{"compound": "Li₂GeO₃", "space_group": "Cmc2₁", "method": "PBE0", "static relative permittivity": 6.5, "experiment": "static permittivity 6.36 (powder, Hakki-Coleman microwave resonator)"}
{"compound": "AlVTe₂O₈", "space_group": "P2₁/c", "system": "geometry: r2SCAN-rVV10", "method": "CAM-B3LYP", "theoretical band gap [eV]": 6.97, "experiment": "band gap 2.9 eV (UV-vis diffuse reflectance)"}